Simulation summary

Au₅Pt₁₇Sr₃ (C2/m)
functional: DFT-r2SCAN
enthalpy of formation: -0.39 eV atom⁻¹

PdAgF₃ (Pnma)
functional: DFT-r2SCAN
enthalpy of formation: -1.33 eV atom⁻¹

Au₂Rb₂Sb (P-3m1)
functional: DFT-r2SCAN
enthalpy of formation: -0.48 eV atom⁻¹

NbBa₂N₃ (C2/c)
functional: DFT-r2SCAN
enthalpy of formation: -1.26 eV atom⁻¹

TcCeSi₂ (Cmcm)
functional: DFT-PBE
enthalpy of formation: -0.64 eV atom⁻¹

Au₂ThGe₂ (C2/m)
functional: DFT-r2SCAN
enthalpy of formation: -0.50 eV atom⁻¹

NiCo2MnO6 (R3)
functional: r²SCAN+U
enthalpy of formation: -1.38 eV atom⁻¹

CuAu-ordered CuInS2 (P-4m2)
functional: DFT-HSE06
enthalpy of formation: -0.64 eV atom⁻¹
experimental value: CuInS2 (I-42d): formation enthalpy = -222 kJ/mol, or -0.574 eV per atom (give or take 0.034, from 902 to 1,110 K, by Knudsen-cell mass spectrometry)